- rhombohedral Sb4Te3 (R-3m): r²SCAN+rVV10 V/N 32.2 Å³ per atom
- monoclinic C4Br2F6Te (C2/c), under an applied pressure of 3 GPa: HSE06+D3 V/N 15.6 Å³ per atom
- tetragonal Ca2LuPd7P3 (I-4m2): HSE V/N 17.4 Å³ per atom
- Cu2HgSnTe4 (Ama2): GGA-PBEsol V/N 29.5 Å³ per atom
- wurtzite AlSb: GGA-PBEsol V/N 29.3 Å³ per atom; vs experimental value: AlSb (F-43m): volume 28.86 Å³/atom (diffraction)
- rhombohedral CdSn4Se5 (R-3m): PET-OMat-S (machine-learned potential) V/N 27.0 Å³ per atom
- monoclinic AlAsSe (P21/m): rev-vdW-DF2 V/N 26.4 Å³ per atom
- hexagonal K2Pd (P6/mmm): HSE V/N 31.3 Å³ per atom